First-principles data

## Sb2STe2 [R3m], +2.25% biaxial strain parallel to (0001)
PBE+D3(BJ) results
lattice constant a: 4.238 angstrom
length of lattice vector c: 27.94 angstrom
mass density: 6.084 g/cm³
mean NN distance: 2.921 angstrom
minimum distance from Sb to its nearest neighbors: 2.757 angstrom
maximum first-shell bond length around antimony: 3.206 angstrom

## CdZnNb2O7 [C2]
PBE results
remark: doubtful
hole effective mass (harmonic mean over directions): 2.595 mₑ

## rutile TiO2 [P42/mnm], -3% equibiaxial strain in (001), other strain components zero
PBEsol results
remark: doubtful
average electron effective mass: 0.80 mₑ
lab value: unstrained TiO2 (anatase, I41/amd): electron mass 1 m_e (single crystal)

## wurtzite InAs, fixed InP cell
PBE results
mean NN distance: 2.578 angstrom
average distance from the As site to its 4 nearest neighbors: 2.580 angstrom

## HfVN2 [P4/mmm]
r2SCAN results
remark: doubtful
average volume per atom: 10.6 Å³ per atom

## AsSbSTe2 [R3m]
PBEsol results
computed lowest direct bandgap: 0.321 eV

## Sn2Ge3Si3 [Cm]
LDA results
density of states within about 0.4 eV of the Fermi energy: 0.058 states/eV per atom

## InBN2 [P3m1]
PET-OMat-S (machine-learned potential) results
E_f: 0.14 eV per atom

## Ga5AlN6 [P31m], +4.5% biaxial strain in the (0001) plane, other dimensions held
PET-OMat-S (machine-learned potential) results
strain-induced change in total energy: 57.81 meV atom⁻¹
average in-plane stress (tensile positive): 15.94 GPa

## MnWSi2 [Amm2]
r²SCAN+rVV10 results
density of states within about 0.2 eV of the Fermi energy: 0.562 states/eV per atom
average band velocity magnitude at EF: 2.791 10⁵ m/s

## NbSSe [P-3m1], P-3m1-type order, 15% pairs of dissimilar atoms
PBE results
computed bandgap energy: 0.00 eV

## SrCrGe2O7 [Cmcm]
PBE+U results
net magnetization: 0.18 μ_B/atom

## ordered Sn0.5Si1.5Ge3Pb [P31m]
PBEsol results
average volume per atom: 25.6 Å³ per atom

## GeSi7 [Pm], +1.5% shear strain between [010] and [100]
PET-OMat-S (machine-learned potential) results
strain-induced change in total energy: 0.731 meV atom⁻¹
shearing stress: 0.757 GPa

## PtSTe [P-6m2]
PBE+D3(BJ) results
average volume per atom: 20.6 Å³ per atom

## ReSSe, 2D sheet
LDA results
workfunction: 4.64 eV

## TiNiSi [F-43m]
PBEsol results
bulk modulus K: 171 GPa

## WVSe2Te2 [P-6m2], ferromagnetic order
PBEsol results
computed bandgap energy: 0.00 eV

## AuLi [P63/mmc]
r2SCAN results
E_f: -0.42 eV per atom

## orthorhombic LaScO3 [Pnma], uniaxial [001] strain of +3%, laterally clamped
PBEsol results
computed lowest direct bandgap: 3.782 eV
lab value: unstrained LaScO3 (Pnma): band gap 6.0 eV (onset of optical conductivity)

## GeTaCSn [Pmm2]
LDA results
density of states within about 0.2 eV of the Fermi energy: 0.550 states/eV per atom
average band velocity magnitude at EF: 4.196 10⁵ m/s

## YAl3InN5 [Imm2], fixed YSc3InN5 cell
r2SCAN results
mean NN distance: 2.183 angstrom
average distance from the Al site to its 6 nearest neighbors: 2.229 angstrom

## SnCl4 [P2/c]
PBE+D3(BJ) results
mass density: 3.180 g/cm³
mean NN distance: 2.414 angstrom
lattice constant a: 6.350 angstrom
cell length b: 7.261 angstrom
length of lattice vector c: 6.219 angstrom
conventional-cell β: 108.4 °

## ordered HgBr0.5I0.5 [I4mm], +3% biaxial strain parallel to (110)
r2SCAN results
average volume per atom: 36.5 Å³ per atom

## ordered AlAs0.5P0.5 [R3m]
PBE results
computed bandgap energy: 1.41 eV

## Zr3Mo3GaSn [R3], ε_[1-100] = +2.25%, uniaxial
LDA results
average volume per atom: 17.6 Å³ per atom

## Ag5CuSn2 [Pmm2], +0.5% uniaxial strain along [010]
r2SCAN results
density of states within about 0.2 eV of the Fermi energy: 0.259 states/eV per atom
strain-induced change in total energy: 0.084 meV atom⁻¹
uniaxial stress σ (positive in tension): 0.369 GPa

## TiSiO4 [Cmmm]
rigid-ion Morse (force field) results
frequency of the lowest Γ-point optical mode (negative values denote imaginary frequencies): 38.79 1/cm

## ordered Sc0.5Ga0.5N [I41/amd]
PBEsol results
average volume per atom: 10.4 Å³ per atom

## ordered In0.5Ga0.5N [P4/mmm]
revPBE results
Voigt–Reuss–Hill shear modulus: 104.3 GPa
Young's modulus E in the Hill approximation: 256.9 GPa
elastic stiffness coefficient c11: 317.1 GPa
elastic stiffness coefficient c12: 46.08 GPa
elastic stiffness coefficient c13: 111.0 GPa
elastic stiffness coefficient c33: 261.6 GPa

## LuAlNb2O8 [Cm]
PBEsol results
computed lowest direct bandgap: 3.311 eV

## ordered BaSi1.5Ge0.5 [C222]
r2SCAN results
remark: doubtful: it includes the strain energy of another functional's geometry
relative energy E_rel (reference: Imm2 ordering): -2.538 meV atom⁻¹